Computed values

Crystal; Symmetry; Case; Theory; Remark; Result; experimental value
Zn2STe; P3m1; -; DFT (LDA); -; mean atomic volume 22.6 Å3/atom; -
cubic Ti2MgO4; -; -2.4% biaxial strain parallel to (001), zero out-of-plane strain; SCAN; -; average DOS within approximately ±0.4 eV of the Fermi level 0.544 states/eV per atom; -
PbBiBa2S6; C2/m; -; DFT (r2SCAN); -; average DOS within approximately ±0.2 eV of the Fermi level 0.390 states/eV per atom; -
B2 IrAl; Pm-3m; -; DFT-PBE; -; ΔHf -0.90 eV per atom; formation enthalpy = -185 kJ/mol (give or take 0.018, by direct synthesis calorimetry)
Cd4Te3Se; P-43m; -3% biaxial strain in the (111) plane; Stillinger-Weber (force field); without LO-TO splitting; highest-frequency Γ mode without LO–TO splitting 235 cm-1; -
B4C3; R-3m; -; DFT-PBE; -; mean atomic volume 6.3 Å3/atom; -
Hf2NbTi5Si8; Pmm2; -2.4% biaxial strain in the (010) plane; DFT-PBEsol; -; mean atomic volume 14.9 Å3/atom; -
ZrSi5N8; Pm; -; GFN1-xTB (tight binding); -; mean atomic volume 12.0 Å3/atom; -
PbGe2C; P3m1; -; DFT (r2SCAN); -; average DOS within approximately ±0.2 eV of the Fermi level 0.468 states/eV per atom; -
Ti3NbSi4; Pmmm; -; PET-MAD-S 1.6 (machine-learned potential); -; ΔHf -0.48 eV per atom; -
TiHfSr2O6; Amm2; -2.4% strain applied along the [100] axis; DFT-PBEsol; doubtful; conduction-band effective mass 2.24 m_e; -
Bi2Pd3Te2; R-3m; -; DFT-PBEsol; -; bulk modulus 87 GPa; -